Simulation summary

Compound; Space group; Case; Method; Result; measured
Al3 Hf2 Pd1; R-3m; gold dopant on a palladium site (Au_Pd), on 1 of 4 sublattice sites; PBE; "unit-cell edge length a 5.321 Å; lattice parameter c 12.67 Å; ⟨d⟩ from the doped site to its 6 NNs 2.651 Å; per-atom volume change ΔV/V_0 0.508 %"; -
B2 ruthenium monoaluminide; -; -; r2SCAN; unit-cell edge length a 2.982 Å; a = 2.992 Å (quoted from Fleischer et al.)
ordered Mg0.25Zn0.75O; Pmm2; with -1% equibiaxial strain applied parallel to (001); PBEsol; "unit-cell edge length a 3.203 Å; unit-cell edge length b 6.387 Å; lattice parameter c 4.609 Å"; -
TiWAl6; P4/mmm; -; PBE; "unit-cell edge length a 3.820 Å; lattice parameter c 8.458 Å"; -